Simulation summary

Within optB86b-vdW, double perovskite Ca3WO6 is found to have an a of 5.521 angstrom, a lattice constant b of 5.817 angstrom, a c-axis length of 9.685 angstrom and a ∠(a, c) of 124.44 degrees. In experiments on it, a = 5.54, b = 5.79 Å (powder XRD, on the paper's own axes). BeAl6O10 in P2_1/c, no. 14 was studied in revPBE+D3, where its a equals 8.945 angstrom, its lattice constant b equals 13.855 angstrom, its c-axis length equals 9.575 angstrom and its ∠(a, c) equals 90.03 degrees. Within B3LYP, LiYbW2O8 in P2/c, no. 13 is found to have a static dielectric constant ε0 of 14.9. When LiYbW2O8 (phase not stated) is measured, the static permittivity is 19.7 (ceramic, microwave frequency). CuAu-type NbIr was studied in optB88-vdW, where its shear modulus (isotropic average) equals 104 GPa, its isotropic Young's modulus equals 275 GPa, its Poisson's ratio (polycrystalline average) equals 0.324, its elastic stiffness constant C11 equals 432 GPa, its elastic stiffness constant C12 equals 142 GPa and its elastic stiffness constant C13 equals 192 GPa. In the lab, NbIr (P4/mmm) shows a Young's modulus of 268 GPa (L1_0). cubic Li2S was studied in r²SCAN+D4, where its a equals 5.671 angstrom. Experimentally, it has a = 5.71 Å (fluorite, X-ray diffraction). cubic perovskite LiBaF3 was studied in r²SCAN0, where its volume equals 12.4 A^3/atom. Be2C in Fm-3m, no. 225 was studied in HSE06, where its E_form equals -0.29 eV per atom. When it is measured, the formation enthalpy is -117.2 kJ/mol (298 K). Within PET-OMATPES (a learned potential that was trained on r²SCAN), at its own relaxed structure and not DFT's, Na2Ti3O7 in P2_1/m, no. 11 is found to have a volume of 12.1 A^3/atom. In experiments on it, the volume is 12.16 Å³/atom (diffraction). tetragonal Ta5Si3 was studied in revPBE, where its volume equals 16.2 A^3/atom. Measurements on Ta5Si3 (I4/mcm) find a volume of 15.44 Å³/atom (diffraction). foordite SnNb2O6 was studied in B3LYP, where its E_form equals -2.61 eV per atom. brucite Mg(OH)2 in P-3m1, no. 164 (r2SCAN+rVV10 optimized structure) was studied in AFQMC, where its cohesion energy equals 4.28 eV per atom. When it is measured, the cohesive energy is 2005.9 kJ/mol (298 K). PtSe2 in P-3m1, no. 164 was studied in r2SCAN, where its a equals 3.715 angstrom and its c-axis length equals 5.840 angstrom. As measured, PtSe2 (P-3m1) has a = 3.724, c = 5.062 Å (trigonal, C6). RhSn2 in I4/mcm was studied in B3LYP, where its E_form equals -0.29 eV per atom. rock-salt CeS was studied in MS2, where its shear modulus (isotropic average) equals 45.9 GPa, its isotropic Young's modulus equals 115 GPa, its Poisson's ratio (polycrystalline average) equals 0.254, its elastic stiffness constant C11 equals 209 GPa, its elastic stiffness constant C12 equals 12.7 GPa and its elastic stiffness constant C13 equals 12.7 GPa. Within B3LYP, LiCaAlF6 in P-31c is found to have an E_form of -3.92 eV per atom. cubic EuF2 was studied in r²SCAN+rVV10, where its total magnetic moment per atom equals 2.33 μB/atom. Tl4CdI6 in P4/mnc, no. 128 was studied in B3LYP (remark: it relaxed far from the starting structure), where its a equals 9.962 angstrom and its c-axis length equals 10.215 angstrom. Measurements on it find a = 9.232, c = 9.601 Å (293 K, diffraction). Within r²SCAN+D3, NaCeP2Se6 in P2_1/c, no. 14 is found to have a volume of 25.1 A^3/atom. As measured, it has a volume of 25.52 Å³/atom (293 K, diffraction). Nb3Au in Pm-3n was studied in optB88-vdW, where its spin magnetic moment of Nb equals 0.00 μB. BiPS4 in Ibca, no. 73 (r2SCAN+rVV10 optimized structure) was studied in HLE17, where its theoretical direct gap Eg^dir equals 2.05 eV. Within optB86b-vdW, InSb2S4Cl in C2/m is found to have an E_form of -0.56 eV per atom. BaEr2ZnO5 in Pnma, no. 62 was studied in revPBE, where its a equals 12.409 angstrom, its lattice constant b equals 5.747 angstrom and its c-axis length equals 7.144 angstrom. In the lab, it shows a = 12.298, b = 5.694, c = 7.045 Å (diffraction, on the paper's own axes). spinel MnCr2S4 was studied in revPBE, where its E_form equals -0.70 eV per atom. Within r²SCAN+D3, zinc-blende AgI (remark: of the electrons alone, at long wavelengths) is found to have an index of refraction of 2.17 and a birefringence δ of 0.000. Measurements on AgI (F-43m) find a refractive index of 2.22 (sphalerite, at 589 nm). Measurements on AgI (iodyrite, P63mc) find a size of the birefringence of 0.01 (single crystal, at 589 nm).